When triclinic CuAgAs₂O₄ (P1) is calculated with GGA-PBEsol (remark: doubtful: two programs disagree under PBEsol), the bulk modulus is 30 GPa.
When tetragonal ZrPd₇As₂ (I4/mmm) is calculated with PET-OMat-S (machine-learned potential), the bulk modulus is 138 GPa.
We ran MACE-MPA-0 (machine-learned potential) on MnRhCoGa (F-43m) and found that its bulk modulus is 183 GPa.
When CoNi3B4 (Cm) is calculated with MACE-MPA-0 (machine-learned potential), the bulk modulus is 258 GPa.
We ran HSE on Ba2YSnO6 (Fm-3m) and found that its bulk modulus is 132 GPa.
When Sb2S2Te (R-3m) is calculated with PET-OMat-S+D3(BJ) (machine-learned potential), the bulk modulus is 42 GPa.
We ran GGA-PBEsol on triclinic Pb₂Bi₂AsPO₁₀ (P1) and found that its bulk modulus is 38 GPa.
We ran vdW-DF-C09 on tetragonal ordered BaSe₀.₇₅Te₀.₂₅ (I4/mmm) and found that its bulk modulus is 40 GPa.
When orthorhombic Nb₅Fe (Cmmm) is calculated with MEAM (force field), the bulk modulus is 174 GPa.
When YGeS (P4/nmm) is calculated with PET-OMAD-S (machine-learned potential), the bulk modulus is 83 GPa.
We ran PET-MAD-S 1.6+D3(BJ) (machine-learned potential) on MgZn4CdHg4Se4Te6 (P1) and found that its bulk modulus is 47 GPa.
We ran MACE-MPA-0 (machine-learned potential) on Ba2La4Sb3O2 (I4/mmm) and found that its bulk modulus is 43 GPa.
We ran PET-OMat-S (machine-learned potential) on V8Pd (I4/mmm) and found that its bulk modulus is 177 GPa.
When tetragonal Sc₄RuAg₃ (P4/mmm) is calculated with PET-MAD-S 1.6 (machine-learned potential), the bulk modulus is 89 GPa.
When orthorhombic ordered BaLaSb₀.₅As₀.₅ (Cmcm) is calculated with GGA-PBEsol (remark: doubtful: it relaxed to a cell whose proportions differ from the given one's by over 8%), the bulk modulus is 36 GPa.
When triclinic YSe₂ (P1̄) is calculated with r²SCAN, the bulk modulus is 63 GPa.
When tetragonal Mg₄Au₅Cu (P4/mmm) is calculated with PET-OMat-S (machine-learned potential), the bulk modulus is 87 GPa.
When tetragonal ordered GeTe₀.₅Se₀.₅ (P4/mmm) is calculated with r2SCAN+rVV10, the bulk modulus is 59 GPa. Measurements on GeTe0.5Se0.5 (alloy, R3m) find a bulk modulus of 43 GPa (synchrotron powder XRD in a diamond anvil cell).
We ran GGA-PBEsol on monoclinic Co₃Tl₂O₈ (C2/m) and found that its bulk modulus is 155 GPa.
We ran r²SCAN on tetragonal NiPt₅Al₂ (I4/mmm) and found that its bulk modulus is 237 GPa.
When trigonal Nb₆CN₂ (P3̄1m) is calculated with GGA-PBEsol, the bulk modulus is 270 GPa.
When tetragonal ScPd₄As₂ (P4₂/mnm) is calculated with GGA-PBEsol, the bulk modulus is 153 GPa.
When orthorhombic Ta₃V₂Pd (Cmmm) is calculated with MACE-MPA-0 (machine-learned potential), the bulk modulus is 188 GPa.
We ran PET-OMat-S (machine-learned potential) on orthorhombic Ir₆NiGa₅ (Immm) and found that its bulk modulus is 221 GPa.